zinc-blende BN by PBEsol => mean lattice thermal conductivity at 300 K 889.9 W/(m K), mean lattice thermal conductivity at 300 K with a single isotope of each element 1877 W/(m K) [lab value: thermal conductivity = 749 W/(m K) (cubic, 300 K)]
tetragonal Pb2MgSe2Te (space group I4/mmm) by PBEsol => mean lattice thermal conductivity at 300 K 1.736 W/(m K), lattice thermal conductivity across the c axis at 300 K 2.039 W/(m K), lattice thermal conductivity along the c axis at 300 K 1.130 W/(m K), mean lattice thermal conductivity at 300 K with a single isotope of each element 1.742 W/(m K)
rock-salt SrSe, under biaxial strain of -3.6% in the (001) plane by PET-OMat-S (machine-learned potential) => mean lattice thermal conductivity at 300 K 16.74 W/(m K), lattice thermal conductivity across the c axis at 300 K 19.97 W/(m K), lattice thermal conductivity along the c axis at 300 K 10.27 W/(m K), mean lattice thermal conductivity at 300 K with a single isotope of each element 17.68 W/(m K)
zinc-blende ZnS by PET-OMAD-S (machine-learned potential) => mean lattice thermal conductivity at 300 K 44.22 W/(m K), mean lattice thermal conductivity at 300 K with a single isotope of each element 51.45 W/(m K) [lab value: thermal conductivity = 0.27 W/(cm K) (cubic, 300 K)]
trigonal Mg3Sb2 (space group P-3m1) by PET-OMat-S (machine-learned potential) => mean lattice thermal conductivity at 300 K 1.123 W/(m K), lattice thermal conductivity across the c axis at 300 K 1.087 W/(m K), lattice thermal conductivity along the c axis at 300 K 1.193 W/(m K), mean lattice thermal conductivity at 300 K with a single isotope of each element 1.127 W/(m K) [lab value: thermal conductivity = 1.4 W/(m K) (300 K, lattice part, undoped p-type, approximate), thermal conductivity = 1.55 W/(m K) (single crystal, in the basal plane, steady state below 300 K), thermal conductivity = 1.4 W/(m K) (300 K, lattice part, p-type, approximate)]
tetragonal ordered AlP0.5Sb0.5 (space group P-4m2), ε_[110] = -1.2%, uniaxial by PET-OMat-S+D3(BJ) (machine-learned potential) => mean lattice thermal conductivity at 300 K 31.13 W/(m K), lattice thermal conductivity across the c axis at 300 K 33.80 W/(m K), lattice thermal conductivity along the c axis at 300 K 25.77 W/(m K), mean lattice thermal conductivity at 300 K with a single isotope of each element 31.73 W/(m K)
alpha-LiMgN (space group F-43m) by PET-OMat-S (machine-learned potential) => mean lattice thermal conductivity at 300 K 19.45 W/(m K), mean lattice thermal conductivity at 300 K with a single isotope of each element 20.23 W/(m K)
rhombohedral B2AsSb (space group R3m), under biaxial strain of +4.5% in the (11-20) plane by PET-MAD-S 1.6 (machine-learned potential) => mean lattice thermal conductivity at 300 K 163.9 W/(m K), lattice thermal conductivity across the c axis at 300 K 197.5 W/(m K), lattice thermal conductivity along the c axis at 300 K 96.54 W/(m K), mean lattice thermal conductivity at 300 K with a single isotope of each element 201.2 W/(m K)
wurtzite CdS, pressure: 4 GPa by PET-OMat-S (machine-learned potential) => mean lattice thermal conductivity at 300 K 9.993 W/(m K), lattice thermal conductivity across the c axis at 300 K 9.405 W/(m K), lattice thermal conductivity along the c axis at 300 K 11.17 W/(m K), mean lattice thermal conductivity at 300 K with a single isotope of each element 10.44 W/(m K) [lab value: CdS (P63mc) at ambient pressure: thermal conductivity = 15.9 W/(m K) (287 K); CdS (greenockite, P63mc) at ambient pressure: thermal conductivity = 14 W/(m K) (in the basal plane); CdS (wurtzite, P63mc) at ambient pressure: thermal conductivity = 0.2 W/(cm K) (along c)]
Ga3AlSb4 (space group P-43m) by PET-MAD-S 1.6 (machine-learned potential) => mean lattice thermal conductivity at 300 K 40.31 W/(m K), mean lattice thermal conductivity at 300 K with a single isotope of each element 41.06 W/(m K)
YBi2O4I (space group P4/mmm) by PET-OMat-S (machine-learned potential) => mean lattice thermal conductivity at 300 K 4.515 W/(m K), lattice thermal conductivity across the c axis at 300 K 6.286 W/(m K), lattice thermal conductivity along the c axis at 300 K 0.972 W/(m K), mean lattice thermal conductivity at 300 K with a single isotope of each element 4.515 W/(m K)
cubic AlSb (space group F-43m) by PET-OMAD-S+D3(BJ) (machine-learned potential) => mean lattice thermal conductivity at 300 K 44.57 W/(m K), mean lattice thermal conductivity at 300 K with a single isotope of each element 45.46 W/(m K) [lab value: thermal conductivity = 0.56 W/(cm K) (zincblende, 300 K)]
tetragonal MgZn2S3 (space group I-4m2) by PET-OMat-S (machine-learned potential) => mean lattice thermal conductivity at 300 K 14.31 W/(m K), lattice thermal conductivity across the c axis at 300 K 15.67 W/(m K), mean lattice thermal conductivity at 300 K with a single isotope of each element 14.81 W/(m K)
rock-salt MgS (space group Fm-3m), at 10 GPa by PET-MAD-S 1.6 (machine-learned potential) => mean lattice thermal conductivity at 300 K 45.02 W/(m K), mean lattice thermal conductivity at 300 K with a single isotope of each element 49.33 W/(m K)
zinc-blende GaAs, pressure: 2 GPa by PET-OMAD-S (machine-learned potential) => mean lattice thermal conductivity at 300 K 34.43 W/(m K), mean lattice thermal conductivity at 300 K with a single isotope of each element 35.10 W/(m K) [lab value: GaAs (F-43m) at ambient pressure: thermal conductivity = 0.455 W/(cm K)]
cubic SrCl2, pressure: 4.5 GPa by PET-OMat-S (machine-learned potential) => mean lattice thermal conductivity at 300 K 4.941 W/(m K), mean lattice thermal conductivity at 300 K with a single isotope of each element 5.000 W/(m K) [lab value: SrCl2 (Fm-3m) at ambient pressure: thermal conductivity = 2.2074 W/(m K) (ceramic, 299.01 K, 99% dense, hot pressed with 3 vol% TiO2, corrected for radiation and TiO2, radial heat flow)]
zinc-blende AlAs (space group F-43m) by PET-OMAD-S (machine-learned potential) => mean lattice thermal conductivity at 300 K 64.51 W/(m K), mean lattice thermal conductivity at 300 K with a single isotope of each element 64.51 W/(m K) [lab value: thermal conductivity = 84 W/(m K) (bulk, approximate value)]
zinc-blende CdSe (space group F-43m) by PET-OMat-S+D3(BJ) (machine-learned potential) => mean lattice thermal conductivity at 300 K 8.767 W/(m K), mean lattice thermal conductivity at 300 K with a single isotope of each element 9.083 W/(m K) [lab value: CdSe (wurtzite, P63mc): thermal conductivity = 6.2 W/(m K) (single crystal)]
B1 BaSe, pressure: 2 GPa by PBEsol => mean lattice thermal conductivity at 300 K 10.82 W/(m K), mean lattice thermal conductivity at 300 K with a single isotope of each element 11.10 W/(m K)
zinc-blende BP (space group F-43m), pressure: 12 GPa by PET-MAD-S 1.6 (machine-learned potential) => mean lattice thermal conductivity at 300 K 634.5 W/(m K), mean lattice thermal conductivity at 300 K with a single isotope of each element 715.5 W/(m K) [lab value: BP (F-43m) at ambient pressure: thermal conductivity = 490 W/(m K) (295 K, time-domain thermoreflectance)]
hexagonal LiO, pressure: 1.5 GPa by PET-MAD-S 1.6+D3(BJ) (machine-learned potential) => mean lattice thermal conductivity at 300 K 10.11 W/(m K), lattice thermal conductivity across the c axis at 300 K 11.26 W/(m K), lattice thermal conductivity along the c axis at 300 K 7.824 W/(m K), mean lattice thermal conductivity at 300 K with a single isotope of each element 10.27 W/(m K)
smithsonite (ZnCO3) by PET-MAD-S 1.6 (machine-learned potential) => mean lattice thermal conductivity at 300 K 4.745 W/(m K), lattice thermal conductivity across the c axis at 300 K 4.597 W/(m K), lattice thermal conductivity along the c axis at 300 K 5.040 W/(m K), mean lattice thermal conductivity at 300 K with a single isotope of each element 4.816 W/(m K) [lab value: thermal conductivity = 3.43 W/(m K) (polycrystal, 97% dense, 308 K, steady state), thermal conductivity = 3.47 W/(m K) (polycrystal, 308 K, Birch-type apparatus on machined disks), thermal conductivity = 3.31 W/(m K) (polycrystal, 99% dense, 308 K, measured on a machined disk)]
Al3PSb2 (space group I-4m2) by PET-OMat-S (machine-learned potential) => mean lattice thermal conductivity at 300 K 22.69 W/(m K), lattice thermal conductivity across the c axis at 300 K 25.43 W/(m K), mean lattice thermal conductivity at 300 K with a single isotope of each element 23.05 W/(m K)
cubic BeTe (space group F-43m) by PET-OMAD-S (machine-learned potential) => mean lattice thermal conductivity at 300 K 89.32 W/(m K), mean lattice thermal conductivity at 300 K with a single isotope of each element 174.1 W/(m K)